As measured, MgCO3 (R-3c) has a volume of 9.29 Å³/atom (diffraction). magnesite (magnesium carbonate) [R-3c, No. 167] was studied in PBEsol, where its average volume per atom equals 9.3 Å³ per atom. Within PBE, ordered SnS0.5Te0.5 [P4/mmm, No. 123] is found to have a mass per unit volume of 5.654 g/cm3, a mean nearest-neighbor separation of 3.076 Å, an a of 4.350 Å, a lattice parameter c of 6.163 Å and an average distance from the Sn site to its 6 nearest neighbors of 3.078 Å. TaVCo4 [F-43m, No. 216] ([001] axis strained uniaxially by -3.6%) was studied in PBEsol, where its average volume per atom equals 11.5 Å³ per atom. Mg2HfGeO6 [R3, No. 146] was studied in MACE-MPA-0 (machine-learned potential), where its formation energy per atom equals -2.76 eV/atom. In the lab, unstrained IrTe2 (CdI2 type, P-3m1) shows a = 3.93, c = 5.393 Å. In the lab, unstrained IrTe2 (P-3m1) shows a density of 10.3 g/cm³ (X-ray density). IrTe2 [P-3m1] (+0.75% uniaxial strain along [11-20]) was studied in PBE+D3(BJ), where its a equals 3.935 Å, its lattice parameter c equals 5.280 Å, its mass per unit volume equals 10.44 g/cm3, its mean nearest-neighbor separation equals 2.657 Å, its shortest Ir nearest-neighbour distance equals 2.657 Å and its longest Ir–neighbour distance in the first coordination sphere equals 2.659 Å. NbVO4 [Pmn21, No. 31] ([010] axis strained uniaxially by +2.25%) was studied in r2SCAN+rVV10, where its density of states N(E) averaged over approximately EF ± 0.4 eV equals 0.355 states/eV per atom, its spin polarization ratio near the Fermi energy equals 81.97 % and its largest single-site spin moment (m_max) equals 1.739 μB. Cr3Si-type Nb3Pt ([110] axis strained uniaxially by -2%) was studied in PBE, where its density of states N(E) averaged over approximately EF ± 0.2 eV equals 1.194 states/eV per atom. niobium [Im-3m, No. 229] was studied in PBEsol, where its density of states N(E) averaged over approximately EF ± 0.2 eV equals 1.490 states/eV per atom and its mean magnitude of the group velocity on the Fermi surface equals 5.713 10⁵ m/s. Within PBE, Mg3CdZn2S6 [P3m1, No. 156] (cell parameters taken from Mg3CdZn2Se6) is found to have a conduction-band effective mass of 0.18 m_0. NiCuAl3 [P3m1, No. 156] (shear strain of +3.6% between the [1-100] and [0001] directions) was studied in PBEsol, where its mean nearest-neighbor separation equals 2.424 Å, its shortest Cu nearest-neighbour distance equals 2.445 Å and its longest Cu–neighbour distance in the first coordination sphere equals 2.786 Å. In the lab, LaS (Fm-3m) shows a volume of 25.08 Å³/atom (diffraction). Within PBE, rocksalt lanthanum monosulfide is found to have an average volume per atom of 25.6 Å³ per atom. ordered GaSe0.75S0.25 [P3m1, No. 156] ((0001) biaxial strain, ε = -3%) was studied in LDA, where its hole effective mass (harmonic mean over directions) equals 0.337 m_0. In experiments on CdS (F-43m), the highest zone-centre phonon is 246 cm⁻¹ (film, 4.1 nm, 100 K, in situ resonant Raman). wurtzite cadmium sulfide was studied in r2SCAN+D3(BJ)-ATM (remark: without LO-TO splitting), where its highest optical phonon frequency at Γ equals 300 cm-1. Ti5W3C4 [R3m, No. 160] was studied in PET-MAD-S 1.6 (machine-learned potential), where its C44 equals 24.31 GPa. When Fe (Fm-3m) is measured, the volume is 11.58 Å³/atom (diffraction). iron [Fm-3m, No. 225] was studied in PBE (remark: doubtful), where its average volume per atom equals 10.3 Å³ per atom. TiMoSi4 [F222, No. 22] (+2% strain along [100], no Poisson relaxation) was studied in MACE-MPA-0 (machine-learned potential), where its E(ε) − E(0) equals 5.729 meV per atom and its uniaxial stress σ (positive in tension) equals 6.488 GPa. When unstrained GeO2 (rutile, P42/mnm) is measured, the band gap is 4.68 eV. Within HSE06@PBE, rutile germanium dioxide ((001) biaxial strain, ε = -1%) is found to have a theoretical energy gap of 3.44 eV. In the lab, BP (F-43m) shows a volume of 11.68 Å³/atom (diffraction). zincblende boron phosphide [F-43m, No. 216] was studied in PBE+D3(BJ), where its average volume per atom equals 11.4 Å³ per atom. TiSi3C4 [P-4m2, No. 115] (+2.4% strain along [001], no Poisson relaxation) was studied in LDA, where its theoretical smallest valence-to-conduction band gap at the same k-point equals 1.346 eV. Within PBE, SrFeCO2 [P4/mmm, No. 123] (ferromagnetic (001) planes stacked antiferromagnetically) is found to have a net magnetization of 0.00 μB per atom. Within rSCAN, Cs2SiCl2F4 [I4/mmm, No. 139] ((110) biaxial strain, ε = -1%) is found to have a theoretical energy gap of 6.09 eV. Within PBE, Ag2CuSn [P3m1, No. 156] (at 2.5 GPa) is found to have a ΔV/V0 of -3.050 %. Within r2SCAN, InGa3Sb3As [Amm2, No. 38] is found to have a mass per unit volume of 5.482 g/cm3, a mean nearest-neighbor separation of 2.620 Å, an a of 4.338 Å, a unit cell dimension b of 8.685 Å, a lattice parameter c of 12.29 Å and an average distance from the Sb site to its 4 nearest neighbors of 2.690 Å. Within PBE, Cd2InGaO5 [P63/mmc, No. 194] ((10-10) biaxial strain, ε∥ = +1.6%, ε⊥ = 0) is found to have a theoretical smallest valence-to-conduction band gap at the same k-point of 0.196 eV. Within PW91, Ga3AlP4 [Amm2] (+2% biaxial strain in the (001) plane, other dimensions held) is found to have a hole effective mass (harmonic mean over directions) of 0.204 m_0, an E(ε) − E(0) of 9.282 meV per atom and a mean in-plane stress σ∥ (positive = tensile) of 3.375 GPa. Within SevenNet-l3i5 (machine-learned potential), Mn2OS [P21/m, No. 11] ((100) biaxial strain, ε = -2.4%) (remark: doubtful: it relaxed to a cell whose proportions differ from the given one's by over 8%) is found to have an average volume per atom of 15.3 Å³ per atom. In the lab, unstrained Ge2N2O (Cmc21) shows a volume of 13.68 Å³/atom (diffraction). Ge2N2O [Cmc21, No. 36] ((001) biaxial strain, ε = +0.5%) was studied in PBE, where its average volume per atom equals 14.5 Å³ per atom. MgZnNI [R3m, No. 160] (at 8 GPa) was studied in PBE, where its ΔV/V0 equals -9.655 %. Within GFN1-xTB (tight binding), IrCoNi2Si4 [Pm, No. 6] ((001) biaxial strain, ε = +1.2%) (remark: doubtful: it relaxed to a cell whose proportions differ from the given one's by over 8%) is found to have an average volume per atom of 13.9 Å³ per atom. Within LDA, TiZn3 [Pm-3m, No. 221] (cell parameters taken from VZn3) is found to have a density of states N(E) averaged over approximately EF ± 0.2 eV of 0.725 states/eV per atom and a mean magnitude of the group velocity on the Fermi surface of 3.748 10⁵ m/s. BAlP2 [P-4m2, No. 115] was studied in PBEsol, where its theoretical energy gap equals 0.51 eV. Within PET-OMat-S (machine-learned potential), W3Ni [Pm-3m, No. 221] is found to have an arithmetic mean of the Voigt and Reuss shear moduli of 62.99 GPa, a Hill Young's modulus EH of 175.9 GPa, a C11 of 300.9 GPa, a C12 of 273.0 GPa and a C44 of 149.6 GPa.